Within HSE06, ruarsite (RuAsS) (P21/c) is found to have a theoretical direct band gap of 1.96 eV and a theoretical fundamental gap including spin–orbit effects of 1.54 eV. Experiment gives it an optical gap of 1.2 eV (arsenopyrite type, 298 K, approximate, diffuse reflectance).
Within HSE06, As2TeO8 (P21/c) is found to have a theoretical direct band gap of 3.34 eV, a theoretical fundamental gap including spin–orbit effects of 3.35 eV, a ρ_calc of 5.47 g/cc and a signed distance to the hull of all other phases (positive above) of 54 meV atom⁻¹.
Y2Ba2K4Se6IBr (Pm) was studied in HSE06, where its theoretical direct band gap equals 2.85 eV.
Within HSE06, KNaLiAs (Pmn21) is found to have a theoretical direct band gap of 0.95 eV.
Within HSE06, wurtzite cobalt monoxide (P63mc) is found to have a theoretical direct band gap of 2.25 eV.
Within r2SCANh, WSrON2 (Pc) is found to have a theoretical direct band gap of 2.22 eV and a ρ_calc of 8.08 g/cc.
AlLu3SrSiO9 (P21/c) was studied in HSE06, where its theoretical direct band gap equals 5.91 eV.
Within HSE06, In3GaS4 (Pm) is found to have a theoretical direct band gap of 2.57 eV.
HgZn2Se3 (Imm2) was studied in HSE06, where its theoretical direct band gap equals 1.36 eV.
RhBO3 (R-3c) was studied in HSE06, where its theoretical direct band gap equals 3.23 eV.
SnCa3Te4 (R-3m) was studied in HSE06, where its theoretical direct band gap equals 1.91 eV.
Ti4WO11 (Pmm2) was studied in HSE06, where its theoretical direct band gap equals 0.88 eV, its ρ_calc equals 4.74 g/cc and its signed distance to the hull of all other phases (positive above) equals 64 meV atom⁻¹.
BiFeO3 (Cc) was studied in HSE06, where its theoretical direct band gap equals 3.70 eV, its ρ_calc equals 7.60 g/cc and its signed distance to the hull of all other phases (positive above) equals 12 meV atom⁻¹. In experiments on BiFeO3 (R3c), the density is 8.37 g/cm³.
MgAg2GeS4 (I-4) was studied in HSE06, where its theoretical direct band gap equals 2.43 eV.
ThAsH (P63/mmc) was studied in HSE06, where its theoretical direct band gap equals 1.15 eV.
SnB12Cl12 (Cm) was studied in r²SCAN, where its theoretical direct band gap equals 3.25 eV.
TiPt2O6 (Pbcn) was studied in HSE06, where its theoretical direct band gap equals 2.76 eV and its theoretical fundamental gap including spin–orbit effects equals 2.69 eV.
Within HSE06, cubic barium tin oxide is found to have a theoretical direct band gap of 3.05 eV, a theoretical fundamental gap including spin–orbit effects of 2.61 eV, a ρ_calc of 7.21 g/cc and a signed distance to the hull of all other phases (positive above) of -27 meV atom⁻¹. Experiment gives it a smallest direct gap of 3.57 eV (cubic perovskite, single crystal, 300 K, STEM-EELS), a band gap of 3.1 eV (perovskite) and a density of 7.24 g/cm³ (cubic, 298 K).
Within HSE06, CdZnO2 (P-4m2) is found to have a theoretical direct band gap of 1.47 eV, a ρ_calc of 6.24 g/cc and a signed distance to the hull of all other phases (positive above) of 47 meV atom⁻¹.
Bi2O5Te (C2/c) was studied in HSE06, where its theoretical direct band gap equals 3.25 eV and its theoretical fundamental gap including spin–orbit effects equals 3.15 eV. When Bi2O5Te (Aem2) is measured, the band gap is 3.21 eV.
Within HSE06, FeSbSe (P21/c) is found to have a theoretical direct band gap of 1.45 eV.
LiSi3As3 (Pnma) was studied in HSE06, where its theoretical direct band gap equals 2.05 eV.
MoWSe4 (P-6m2) was studied in HSE06+D3, where its theoretical direct band gap equals 1.85 eV, its theoretical fundamental gap including spin–orbit effects equals 1.20 eV, its ρ_calc equals 8.60 g/cc and its signed distance to the hull of all other phases (positive above) equals 16 meV atom⁻¹. In experiments on Mo0.5W0.5Se2 (monolayer, P63/mmc), the optical gap is 1.65 eV (monolayer, 12 K, photoluminescence). In experiments on MoWSe4 (alloy, P63/mmc), the smallest direct gap is 1.56 eV (optical absorption at room temperature).
Hf(CN2)2 (P21/c) was studied in HSE06, where its theoretical direct band gap equals 3.05 eV.